{"formula": "MnPt3O8", "sg": "R-3m", "case": "two-dimensional crystal, 2 layers thick", "xc": "DFT (LDA)", "remark": "not the ground state", "electron affinity [eV]": 6.45}
{"formula": "CsCr5S8", "sg": "C2/m", "xc": "r2SCAN+rVV10", "remark": "not the ground state", "maximum spin magnetic moment on a single atom [μB]": 2.911}
{"formula": "Pt4Ni4Ge5Si3", "sg": "Cm", "xc": "hybrid DFT (HSE06)", "DOS near E_F (about ±0.4 eV) [states/eV per atom]": 0.242}
{"formula": "α-MoO3", "sg": "Pnma", "case": "vanadium-for-Mo substitution, 25% V-doped", "xc": "hybrid DFT (HSE06)", "calculated maximum bandgap in the neighbourhood of the Fermi energy [eV]": 0.815, "calculated energy gap between occupied and unoccupied states [eV]": 0.000, "net spin magnetisation per cell [μB]": 1, "maximum spin magnetic moment on a single atom [μB]": 0.620, "expt.": "undoped MoO3 (orthorhombic alpha-MoO3, Pnma): band gap 3.2 eV"}